DFT results

B2 cobalt aluminide (Pm-3m, No. 221), (001) in-plane biaxial strain of -1.5% by DFT-PBEsol -> mean atomic volume 11.1 Å^3/atom
rutile tin dioxide (P42/mnm, No. 136), (001) in-plane biaxial strain of -1% by DFT-r2SCAN -> mean atomic volume 11.9 Å^3/atom; vs experimental value: unstrained SnO2 (P42/mnm): volume = 11.92 Å³/atom (diffraction)
orthorhombic Si2P2O (Cmc21, No. 36) by DFT-PBEsol -> mean atomic volume 18.0 Å^3/atom
cubic Mg3InC (magnesium indium carbide) (Pm-3m, No. 221) by PET-OMat-S (machine-learned potential) -> mean atomic volume 18.2 Å^3/atom
orthorhombic iron disulfide, P = 10 GPa by PET-OMAD-S (machine-learned potential) -> mean atomic volume 12.3 Å^3/atom; vs experimental value: FeS2 (Pnnm) at ambient pressure: volume = 13.61 Å³/atom (diffraction)
tetragonal NaAlGe (sodium aluminum germanide) (P4/nmm, No. 129) by PW91 -> mean atomic volume 21.8 Å^3/atom; vs experimental value: volume = 21.46 Å³/atom (diffraction)
Ga2PAs (P3m1) by DFT-PBE -> mean atomic volume 22.6 Å^3/atom
layered lithium cobalt oxide, P = 5 GPa by DFT-r2SCAN -> mean atomic volume 7.8 Å^3/atom; vs experimental value: LiCoO2 (R-3m) at ambient pressure: volume = 8.06 Å³/atom (diffraction)
zinc blende indium phosphide (F-43m, No. 216) by PET-OMat-S+D3(BJ) (machine-learned potential) -> mean atomic volume 25.6 Å^3/atom; vs experimental value: volume = 25.03 Å³/atom (diffraction)
cubic perovskite potassium tantalate, [001] axis strained uniaxially by -4.5% by PET-OMAD-S (machine-learned potential) -> mean atomic volume 12.3 Å^3/atom; vs experimental value: unstrained KTaO3 (Pm-3m): volume = 12.69 Å³/atom (298 K, diffraction)
hexagonal KSnSb (potassium tin antimonide) (P63mc, No. 186) by PET-OMAD-S (machine-learned potential) -> mean atomic volume 35.6 Å^3/atom; vs experimental value: volume = 35.89 Å³/atom (diffraction)
tetragonal LaNi2Si2 (lanthanum nickel silicide) (I4/mmm, No. 139) by MACE-MPA-0 (machine-learned potential) -> mean atomic volume 16.5 Å^3/atom